DFT results

According to vdW-DF, trigonal LiSi (#156) has an atomic volume of 18.4 Å3/atom. In the lab, LiSi (I41/a) shows a volume of 15.70 Å³/atom (293 K, diffraction).
According to r²SCAN+D3(BJ), GeH (R-3m) has an atomic volume of 16.4 Å3/atom.